Simulation summary

According to PET-OMat-S (machine-learned potential), orthorhombic Pd5PtGe3 [Amm2] has a volume of 16 Å³/atom.
According to DFT-LDA, cubic AlGa3N4 [P-43m] has a volume of 11 Å³/atom.
At the DFT (PBE) level, CsCl-type TiRu shows a volume of 15 Å³/atom. In experiments on TiRu (Pm-3m), the volume is 14.47 Å³/atom (diffraction).
At the MACE-MPA-0 (machine-learned potential) level, Nb3CN2 [P-6m2] shows a volume of 11 Å³/atom.
According to PW91, orthorhombic ZrGe2SiO8 [Pmmm] has a volume of 10 Å³/atom.
According to DFT (PBEsol), LiAgCl2 [P4/mmm] has a volume of 19 Å³/atom.
At the PET-OMAD-S (machine-learned potential) level, Sn [P63/mmc] shows a volume of 35 Å³/atom. Experiment gives Sn (I41/amd) a volume of 27.06 Å³/atom (298 K, diffraction).
According to PET-OMat-S (machine-learned potential), trigonal PbGeCSi [P3m1] has a volume of 21 Å³/atom.
According to PBE+D3(BJ), monoclinic As4S3Se3 [Cm] has a volume of 22 Å³/atom.
According to MACE-MPA-0 (machine-learned potential), orthorhombic ZnSiN2 [Pna21] has a volume of 11 Å³/atom.
According to PBE+D3(BJ), demicheleite-(Cl) (BiSCl) has a volume of 25 Å³/atom. In the lab, it shows a volume of 25.33 Å³/atom (diffraction).
According to r2SCAN+D3(BJ), monoclinic Ga2ScN3 [Cm] has a volume of 12 Å³/atom.